| crystal | space group | system | method | remark | result | experiment |
|---|---|---|---|---|---|---|
| Sc4Ru3Ir | Im-3m | - | GGA-PBEsol | - | DOS near EF (about ±0.4 eV) 0.740 states/eV per atom; shear modulus (VRH average) 69.88 GPa; Young's modulus E in the Hill approximation 183.6 GPa; frequency of the highest optical mode at Γ in the computed cell 280.4 cm-1; mixing enthalpy with respect to Pm-3m ScIr and Pm-3m ScRu -24.71 meV/atom; Poisson's ratio (Hill) 0.314 | - |
| Ca2CdSO6 | R-3 | - | RPA@r²SCAN | - | ΔEf -2.0 eV per atom | - |
| alpha-B | R-3m | - | LDA | - | calculated bandgap 1.5 eV | B (phase not stated): band gap 1.55 eV (298 K) |
| SiBr4 | I-42m | at 2 GPa | LDA | - | average volume per atom 27 Å³ per atom | SiBr4 (P21/c) at ambient pressure: volume 33.91 Å³/atom (147 K, diffraction) |
| MoAu8 | I4/mmm | - | GGA-PBEsol | - | DOS near EF (about ±0.2 eV) 0.762 states/eV per atom; spin polarisation in the vicinity of the Fermi level 5.76 %; shear modulus (VRH average) 20.95 GPa; Young's modulus E in the Hill approximation 60.42 GPa; elastic stiffness coefficient c11 198.6 GPa; elastic stiffness coefficient c12 152.2 GPa | - |
| MnFeZn4 | P4/mmm | +0.8% uniaxial strain parallel to [100] | PET-OMat-S (machine-learned potential) | - | average volume per atom 14 Å³ per atom | - |
| KAgCu2Br4 | I222 | - | r²SCAN | - | average electron effective mass 0.46 m_e | - |
| SnPtO4 | P2/m | - | LDA | - | hole effective mass mh* harmonically averaged over directions 1.610 m_e | - |
| Ta2NbVS8 | Pmm2 | - | HSE06+D3(BJ) | doubtful: the cell isn't fully relaxed | ΔEf -1.3 eV per atom | - |
| Zn2CdHgS3Se | Pm | (001) plane strained biaxially by -2.4% | Stillinger-Weber (force field) | - | strain energy per atom 9.961 meV/atom; mean in-plane stress (negative in compression) -2.904 GPa | - |
| LaIrGe | P6_3/mmc | - | HSE03+SOC | - | calculated bandgap 0.0 eV | LaIrGe (tI12 (LaPtSi), I41md): band gap 0 eV (a metal, no gap) |
| NiAs-type SnCu | P6_3/mmc | (0001) plane strained biaxially by +2% | r²SCAN | - | average volume per atom 19 Å³ per atom | unstrained SnCu (P63/mmc): volume 19.33 Å³/atom (diffraction) |
| BaMg6Al2 | P4/mmm | - | PET-MAD-S 1.6 (machine-learned potential) | - | shear modulus (VRH average) 21.89 GPa; Young's modulus E in the Hill approximation 54.78 GPa; elastic stiffness coefficient c11 74.68 GPa; elastic stiffness coefficient c12 6.79 GPa; elastic stiffness coefficient c13 31.22 GPa; elastic stiffness coefficient c33 43.91 GPa | - |
| ScAl2N3 | Immm | - | GGA-PBEsol | - | average volume per atom 9 Å³ per atom | - |
| WNi3In2 | P4/mmm | - | HSE | - | DOS near EF (about ±0.2 eV) 0.445 states/eV per atom | - |
| SnB2O3Br2 | P31m | - | RS-DDH+SOC | - | calculated direct band gap 1.720 eV | - |